Calculated properties

| formula | space group | system | functional | remark | result | lab value |
|---|---|---|---|---|---|---|
| fluorite CdF$_2$ | - | on the lattice of CaF2 | GGA-PBEsol | - | hole effective mass (harmonic mean over directions) 2.744 mₑ | - |
| L12 Pt$_3$Sn | - | - | GGA-PBE | - | formation energy from the elements -0.38 eV per atom | formation enthalpy = -200 kJ/mol (give or take 0.022, at 298 K, by direct calorimetry) |
| GaSb | - | - | r²SCAN | - | mean atomic volume 28.9 Å^3/atom | - |
| w-BN | P63mc | at 9 GPa | GW (G0W0 from PBE) | - | calculated direct gap E$_g$,dir 10.38 eV | BN (hexagonal (h-BN), P63/mmc): smallest direct gap = 6.45 eV (film, doped, 300 K, photocurrent excitation spectroscopy) |
| Al$_2$Re | P6$_3$/mmc | - | r²SCAN | - | formation energy from the elements 0.23 eV per atom | - |
| ScAlN2 | P4/mmm | +3.6% uniaxial strain along [110] | GW (G0W0 from PBE) | - | calculated direct gap E$_g$,dir 1.755 eV | - |
| Cu$_2$PtRh | P4mm | - | PET-MAD-S 1.6 (machine-learned potential) | without LO-TO splitting | highest optical phonon frequency at Γ 245 cm-1 | - |
| hexagonal close-packed Ti | - | -3.6% biaxial strain in the (0001) plane, other dimensions held | LDA | - | ρ$_0$ × λ (∥ c) 8.336 10⁻¹⁶ Ω m² | - |
| zinc-blende AlAs | F-43m | -0.8% biaxial strain in the (111) plane | GGA-PBEsol | without LO-TO splitting | highest optical phonon frequency at Γ 360 cm-1 | unstrained AlAs (zinc blende, F-43m): highest zone-centre phonon = 363 cm⁻¹ (Raman) |
| Ga2AlPSb2 | I-4m2 | - | rSCAN | - | conduction-band effective mass 0.20 mₑ | - |
| SSeZn$_2$ | P-4m2 | -3% biaxial strain in the (001) plane | r2SCANh | - | calculated band-gap energy 2.89 eV | - |
| Nb$_3$Ta | P4/mmm | on the lattice of TaMo3 | GGA-PBEsol | - | phonon-limited basal-plane resistivity at 300 K 12.72 uOhm cm; phonon resistivity ρ$_{ph}$ parallel to c at T = 300 K 12.35 uOhm cm; electron-phonon coupling parameter 1.072; mean free path of electrons at 300 K 3.596 nm | - |
| BeS$_2$Zn | P3m1 | -2% uniaxial strain along [0001] | SevenNet-0 (machine-learned potential) | - | mean atomic volume 17.2 Å^3/atom | - |
| HfIr3 | Pm-3m | +2.4% biaxial strain in the (001) plane, other dimensions held | PET-OMAD-S (machine-learned potential) | - | E(ε) − E(0) 31.05 meV/atom; ⟨σ$_∥$⟩ (tension positive) 13.11 GPa | - |
| wurtzite CdSe | P63mc | - | HSE | - | calculated band-gap energy 1.31 eV | band gap = 1.7 eV (hexagonal) |
| anatase-type O$_2$Sn | I4$_1$/amd | - | rev-vdW-DF2 | - | energy difference ΔE vs. the rutile-type polymorph 98.24 meV/atom | - |
| AlBN$_2$ | P-4m2 | - | GGA-PBEsol | - | calculated band-gap energy 2.46 eV | - |
| AgPt | R-3m | on the lattice of PtCu | EAM (force field) | without LO-TO splitting | highest optical phonon frequency at Γ 273 cm-1 | - |
| CNb$_2$Zr | P6$_3$/mmc | - | PET-OMat-S (machine-learned potential) | - | formation energy from the elements -0.30 eV per atom | - |
| B1 CdO | - | +1.5% biaxial strain in the (111) plane, other dimensions held | SevenNet-0 (machine-learned potential) | - | E(ε) − E(0) 5.517 meV/atom; ⟨σ$_∥$⟩ (tension positive) 4.175 GPa | - |
| Al$_3$BP$_4$ | P-43m | - | GGA-PBEsol | - | VRH shear modulus G 57.85 GPa; Young's modulus (Voigt–Reuss–Hill average) 145.6 GPa; highest Gamma-point phonon wavenumber of the calculated cell 581.2 cm-1; enthalpy of mixing ΔH$_{mix}$ from the F-43m end members BP and AlP 159.1 meV/atom; ν$_H$ 0.258; Vickers hardness predicted by an empirical model 8.736 GPa | - |
| vacancy-ordered double perovskite Br$_6$PdRb$_2$ | Fm-3m | - | GGA-PBE | - | calculated direct gap E$_g$,dir 0.621 eV | - |
| C$_2$MoTaW | R3m | - | GGA-PBEsol | - | mean atomic volume 11.8 Å^3/atom | - |
| Ag$_3$Li$_2$Mg | P-3m1 | - | PBE+D4 | - | mean atomic volume 16.4 Å^3/atom | - |